Crystal & Symmetry & Case & Functional & Remark & Result & expt. \\
\hline
Cu6SnWSe4S4 & Imm2 & +1.6% biaxial strain in the (010) plane & PBEsol & - & energy relative to the unstrained cell 3.225 meV/atom; mean in-plane stress, positive in tension 1.561 GPa & - \\
rocksalt InSe & - & uniaxial ε_[001] = +3%, ε_⊥ = 0 & LDA & without LO-TO splitting & highest zone-center phonon 109 cm-1 & unstrained InSe (gamma (layered), R3m): highest zone-centre phonon 227 cm⁻¹ (Raman) \\